Q: What does DFT-r2SCAN give for orthorhombic MnAlF$_5$ (space group Cmcm)?
A: The a-axis length is 3.588 Å, the unit cell dimension b is 9.879 Å and the length of lattice vector c is 9.504 Å.
In experiments on MnAlF5 (Cmcm), a = 3.584, b = 9.854, c = 9.537 Å (diffraction, on the paper's own axes).